DFT results

## Cu$_{2}$O grown in a hydrogen ambient (10^0 bar, 520 °C, anion share 1) with Na at a doping level of 10^15 cm⁻³ and given a post-growth anneal at 500 °C
VASP (PBEsol) results
remark: hydrogen from H2 or its compound with the anion, whichever gives it the lower chemical potential
acceptor ionisation energy: 0.145 eV
log10(compensating charge concentration [cm^-3]): 13.75

## Ac3SbS3 (R3c)
HSE results
calculated bandgap: 1.28 eV

## NC|Si2|CH3 at +0.5% strain with 8×10¹² electrons per cm²
Our DFT code (LDA, rigid bands) results
energy-gap Stark shift: 11 meV
V$_{G}$: -2.61 V
gate-stack CET: 1.73 nm

## monoclinic Nb$_{4}$WTe$_{2}$S$_{2}$ (Cm, #8)
r²SCAN+rVV10 results
ρ$_{calc}$: 8.70 g/cc
decomposition energy (negative if stable): 196 meV atom⁻¹
E$_{coh}$: 5.74 eV/atom
density of states at the Fermi energy: 0.54 per eV per atom

## YFe2B2 (I4/mmm), no spin
r²SCAN results
volume: 12.2 Å³/atom

## cubic BaAlAc$_{3}$Te$_{3}$ (Pm$\bar{3}$m, #221)
r²SCAN+rVV10 results
E$_{f}$: -1.48 eV/atom

## Ge, doped with 10^20.05 cm⁻³ Ga, grown at 700 °C
VASP (PBEsol with hybrid band edges) results
log10 of the free hole concentration p in cm⁻³: 20.05
log10(compensating charge concentration [cm^-3]): 12.63
base-10 logarithm of the equilibrium solubility in cm⁻³: 20.49

## Ni2SbTe2 (Amm2)
r²SCAN results
volume: 21.2 Å³/atom
observed: Ni2SbTe2 (P63/mmc): volume 20.75 Å³/atom (diffraction)

## tetragonal LaNiBi (P4/nmm, #129)
r²SCAN+rVV10 results
volume: 24.8 Å³/atom

## ⅔ H + ⅓ As on Si(111) at −1% strain
Our DFT code (LDA) results
grafting reaction energy: -0.150 eV per site

## monoclinic Na$_{3}$Sc$_{2}$(PO$_{4}$)$_{3}$ (C2/c, #15)
r²SCAN results
net spin moment: 0.00 μB per atom

## tetragonal Gd$_{3}$Ni$_{2}$B$_{2}$N$_{3}$ (I4/mmm, #139)
r²SCAN results
remark: the magnetic order is undecided
net spin moment: 0.70 μB per atom